Task: estimate the r2SCAN meta-GGA result for LaFe<sub>3</sub>B<sub>4</sub>O<sub>12</sub> [R32] (remark: not the ground state; doubtful).
Answer: hole effective mass m<sub>h</sub>* harmonically averaged over directions 2.499 m_0

Task: estimate the PET-OMAD-S+D3(BJ) (machine-learned potential) result for GaAlNP [P3m1] (-1% equibiaxial strain in (0001)).
Answer: minimum optical phonon frequency ω<sub>min</sub> at the Γ point (imaginary modes negative) 127.5 cm⁻¹

Task: estimate the r2SCAN meta-GGA result for AuCoPO<sub>4</sub> [Cmcm].
Answer: calculated lowest unoccupied minus highest occupied band energy on the Brillouin-zone sampling grid (can exceed the band gap, 0 if smaller than 0.1 eV) 0.63 eV

Q: What does DFT (PBE) give for CsCl-type RuTi?
A: The V/N is 14.6 A^3/atom.
In experiments on it, the volume is 14.42 Å³/atom (diffraction).

Q: What does r2SCAN meta-GGA give for Si<sub>2</sub>GeN<sub>4</sub> [P2<sub>1</sub>/m] (under +3.6% shear between [100] and [010])?
A: The m<sub>e</sub>* is 0.42 m_0.

Q: What does GW (G0W0 from LDA) give for ordered Hf<sub>0.5</sub>Zr<sub>0.5</sub>O<sub>2</sub> [Cmmm] (at a pressure of 8 GPa)?
A: The calculated smallest direct gap is 5.586 eV.

Q: What does DFT (PBEsol) give for GeTiO<sub>4</sub> [F-43m] (with the lattice vectors of GeSiO<sub>4</sub>) (remark: doubtful)?
A: The hole effective mass m<sub>h</sub>* harmonically averaged over directions is 2.307 m_0.

Q: What does DFT (PBE) give for Pb<sub>3</sub>Si [R3m]?
A: The minimum optical phonon frequency ω<sub>min</sub> at the Γ point (imaginary modes negative) is 22.82 cm⁻¹.

Task: estimate the DFT (PBEsol) result for Hf<sub>3</sub>Si<sub>3</sub>N<sub>8</sub> [Pm].
Answer: V/N 13.0 A^3/atom

Q: What does AM05 give for La2ScAlO6 [P-6m2]?
A: The m<sub>e</sub>* is 1.02 m_0.

Q: What does PET-OMat-S (machine-learned potential) give for Zr<sub>3</sub>NbC<sub>4</sub> [Pm-3m]?
A: The bulk elastic modulus is 231 GPa.

Q: What does DFT (PBE) give for ScYN<sub>2</sub> [P4/mmm] (with the lattice vectors of ScInN<sub>2</sub>)?
A: The mean NN distance is 2.300 Å and the average Y-site bond length (6 nearest neighbors) is 2.309 Å.

Task: estimate the SevenNet-l3i5 (machine-learned potential) result for HfNbTi<sub>2</sub>O<sub>8</sub> [Cm].
Answer: formation energy -2.98 eV/atom

Q: What does DFT-LDA give for TlSe-type thallium indium disulfide [I4/mcm] (remark: without LO-TO splitting)?
A: The maximum zone-center phonon frequency (no LO-TO splitting) is 336 cm⁻¹.

Task: estimate the PBE0 result for CdCl2-type nickel chloride.
Answer: largest local magnetic moment (spin contribution) 1.634 μB
Experimentally, it has an ordered moment of 2.11 μB (CdCl2 type, for Ni).

Q: What does rev-vdW-DF2 give for FeNbSe4 [P-6m2] (-1.2% biaxial strain in the (0001) plane)?
A: The total magnetic moment per atom is 0.25 μB per atom.

Q: What does DFT-LDA give for HfMoN<sub>2</sub> [P-3m1]?
A: The minimum optical phonon frequency ω<sub>min</sub> at the Γ point (imaginary modes negative) is 160.8 cm⁻¹.

Q: What does r2SCAN meta-GGA give for ScInGa2O6 [R3]?
A: The formation energy is -2.45 eV/atom.

Q: What does RPBE give for spinel CdIn2O4 [Fd-3m] (-1% biaxial strain in the (110) plane)?
A: The strain-induced change in total energy is 1.766 meV atom⁻¹ and the average in-plane normal stress (+ tensile, − compressive) is -1.892 GPa.

Task: estimate the DFT (PBE) result for WFe2B3 [Amm2].
Answer: total magnetic moment per atom 0.51 μB per atom

Task: estimate the optB88-vdW result for PtPF [P3m1] (at a pressure of 2 GPa).
Answer: calculated E<sub>g</sub> 0.49 eV

Task: estimate the DFT-LDA result for SnSeS [P1] (-0.5% equibiaxial strain in (001)) (remark: doubtful).
Answer: m<sub>e</sub>* 0.29 m_0

Task: estimate the DFT (PBEsol) result for tetragonal scheelite bismuth vanadate [I4<sub>1</sub>/a].
Answer: V/N 12.6 A^3/atom
Experiment gives BiVO4 (Pbcn) a volume of 13.51 Å³/atom (diffraction).

Q: What does SevenNet-0+D3(BJ) (machine-learned potential) give for rhombohedral double perovskite Ba<sub>2</sub>BiTaO<sub>6</sub> (+0.8% equibiaxial strain in (0001))?
A: The minimum optical phonon frequency ω<sub>min</sub> at the Γ point (imaginary modes negative) is 50.61 cm⁻¹.

Task: estimate the PET-OMAD-S (machine-learned potential) result for AgSn [R-3m].
Answer: E − E(P3m1) -41.37 meV atom⁻¹

Q: What does rev-vdW-DF2 give for Sc<sub>2</sub>SeTe<sub>2</sub> [R-3m] (remark: without LO-TO splitting)?
A: The maximum zone-center phonon frequency (no LO-TO splitting) is 256 cm⁻¹.

Q: What does r2SCAN meta-GGA give for InPb<sub>4</sub>Te<sub>5</sub> [I4/mmm]?
A: The unit-cell edge length a is 4.579 Å, the c is 32.51 Å, the ρ<sub>calc</sub> is 7.705 g/cm^3, the mean NN distance is 3.224 Å, the shortest Pb nearest-neighbour distance is 3.238 Å and the longest Pb bond length in the first coordination shell is 3.280 Å.

Task: estimate the HSE06@PBE result for Mg<sub>2</sub>AsCl [P3m1] (+2.4% equibiaxial strain in (0001)).
Answer: calculated smallest direct gap 2.127 eV

Q: What does DFT (PBE) give for scheelite strontium tungstate (at a pressure of 2 GPa)?
A: The calculated E<sub>g</sub> is 4.44 eV.

Q: What does r2SCAN meta-GGA give for V<sub>8</sub>CO [P4/mmm] (at a pressure of 6 GPa)?
A: The N(E) within ~0.2 eV of E<sub>F</sub> is 1.140 states/eV per atom.

Q: What does DFT (PBEsol) give for AlInNSb [Pmm2]?
A: The N(E) within ~0.2 eV of E<sub>F</sub> is 0.289 states/eV per atom and the ⟨v<sub>F</sub>⟩ is 7.605 10⁵ m/s.

Task: estimate the PET-OMat-S (machine-learned potential) result for Fe<sub>4</sub>Co<sub>2</sub>PtNi [Amm2].
Answer: V/N 12.1 A^3/atom